* MnO(OH) (space group P1): PBE+U volume 9.8 Å³/atom; vs experimental value: MnO(OH) (Pnma): volume = 8.72 Å³/atom (diffraction)
* K₂CuOsO₆ (space group I4/mmm): r²SCAN formation energy -1.27 eV/atom
* Ac₂IrBi (space group Fm3̄m), spin polarization neglected: r²SCAN volume 30.8 Å³/atom
* SrSeO₃ (space group P2₁/m): r²SCAN+rVV10 bulk modulus 63 GPa